Simulation summary

A nanosheet of HfZrS2Te2 in P2/m (1 layer) was studied in optB88-vdW, where its workfunction equals 5.15 eV.
A nanosheet of HfTaSe2Te2 in Cm (2 layers) was studied in rVV10, where its electronic density of states near the Fermi level (within about 0.2 eV) equals 0.511 states/eV per atom.
Within DFT (LDA), PbCd3Se4 in I-42m is found to have an electron effective mass of 0.60 m_e.
Within PET-OMat-S (machine-learned potential), Y2Rh3Si in P6_3/mmc (remark: without LO-TO splitting) is found to have a maximum zone-center phonon frequency (no LO-TO splitting) of 316 cm-1.
Within HISS, the Ge2HfTiO6 (11-20) surface in R3m (11.2 Å film) is found to have a calculated band-gap energy of 2.62 eV.
Within DFT-r2SCAN, an O-for-N substitution in Li7AuN2 in Cmmm (1 in 12) is found to have a substitution energy E_sub of -4.30 eV.
Mg2ScPd3 in P4/mmm was studied in DFT-r2SCAN, where its lattice constant a equals 3.251 Å and its c equals 9.373 Å.
Within DFT-PBEsol, the (001) surface of Ti3B3N in Cmcm (6.0 Å film) is found to have an electronic density of states near the Fermi level (within about 0.2 eV) of 0.473 states/eV per atom.
Within DFT-HSE06, the (110) surface of SrCa2Zn3 in P4/mmm (7.8 Å film) (remark: doubtful: it includes the strain energy of another functional's geometry) is found to have a surface energy of 0.65 J/m2.
Co2CuPtNi3 in P-1 was studied in DFT-r2SCAN, where its average volume per atom equals 11.5 Å3/atom.
Within PET-OMat-S (machine-learned potential), wurtzite InN in P63mc is found to have an average volume per atom of 16.1 Å3/atom. When InN (P63mc) is measured, the volume is 15.39 Å³/atom (diffraction).
A nanosheet of Ti2CF2 was studied in r²SCAN+D3(BJ)-ATM, where its workfunction equals 4.63 eV.
MoCoGe4 in Pmc21 was studied in DFT-r2SCAN, where its lattice constant a equals 3.455 Å, its length of lattice vector b equals 8.090 Å and its c equals 6.354 Å.
Within DFT-r2SCAN, Pd3Se in Cmcm is found to have an electronic density of states near the Fermi level (within about 0.2 eV) of 0.342 states/eV per atom.
The (001) surface of NaReO4 in I41/a (5.8 Å film) was studied in DFT-r2SCAN, where its calculated smallest direct gap equals 4.067 eV.
The (11-20) surface of Ga5N2P2Sb in R3m (3.6 Å film) was studied in DFT-HSE06 (remark: doubtful: this k-mesh is coarse for a metal), where its VBM depth below vacuum equals 5.76 eV.
the Ba2LaAg6 (10-10) surface in P6/mmm (14.4 Å film) was studied in DFT-HSE06, where its workfunction equals 2.80 eV.
Within DFT (LDA), MgSc2Pt2 in P4/mbm (remark: doubtful) is found to have an electronic density of states near the Fermi level (within about 0.2 eV) of 0.864 states/eV per atom.
Within SevenNet-l3i5 (machine-learned potential), PdSnF6 in R-3m is found to have an average volume per atom of 13.2 Å3/atom.
The (100) surface of Co2Pt in C2/m (3.9 Å film) was studied in PET-OMat-S (machine-learned potential), where its surface energy equals 2.19 J/m2.
SnPb2TeO4Br2 in Amm2 was studied in DFT-HSE06, where its average volume per atom equals 20.5 Å3/atom.
Ta4NbC4 in I4/m was studied in rMS-RPBEl (remark: doubtful: it includes the strain energy of another functional's geometry), where its formation energy per atom equals -0.63 eV/atom.
Within DFT-HSE06, a P-for-O substitution in SrRu2O6 in P-31m (1 in 18) (remark: doubtful: it includes the strain energy of another functional's geometry) is found to have a substitution energy E_sub of 1.21 eV.
Within optB88-vdW, the Nb5Cr4Fe (101) surface in P4/mmm (9.0 Å film) is found to have an electronic density of states near the Fermi level (within about 0.2 eV) of 1.055 states/eV per atom, a degree of spin polarisation around EF of -8.06 % and a max. atomic spin moment ms of 3.554 μ_B.
Within r²SCAN+SOC, the (11-20) surface of Hf4AlC2Se in P-6m2 (6.6 Å film) is found to have an electronic density of states near the Fermi level (within about 0.2 eV) of 0.520 states/eV per atom.
B substituting for C in Ti2TlC in P63/mmc (1 in 8) was studied in SG4, where its electronic density of states near the Fermi level (within about 0.4 eV) equals 0.398 states/eV per atom.
Within DFT (LDA), CaB2S4 in Cc is found to have a calculated width of the largest electronic gap close to EF of 2.430 eV and a calculated highest occupied to lowest unoccupied eigenvalue gap of 2.430 eV.
Within PBEsol+DMFT, a Ni-for-Pt substitution in PtAuAgZn in P4mm (1 in 8) is found to have a largest paramagnetic-state d-shell local moment at long times of 0.136 μ_B and a maximum equal-time d-shell moment of 0.962 μ_B.
A neutral F vacancy in KMnF2Cl2 in C2/m (24-atom cell, from the pure elements) was studied in DFT-HSE06 (remark: not the ground state; doubtful: it includes the strain energy of another functional's geometry), where its E_form equals 2.76 eV.
Within HSEsol, the Sc3AgIn2 (10-10) surface in P-3m1 (8.5 Å film) is found to have an electronic density of states near the Fermi level (within about 0.2 eV) of 0.615 states/eV per atom.
the BaAg2Bi2 (100) surface in P4/nmm (7.4 Å film) was studied in SevenNet-0 (machine-learned potential), where its surface energy equals 0.31 J/m2.
Sc15MoN16 in Im-3m was studied in DFT (LDA), where its electronic density of states near the Fermi level (within about 0.4 eV) equals 0.197 states/eV per atom.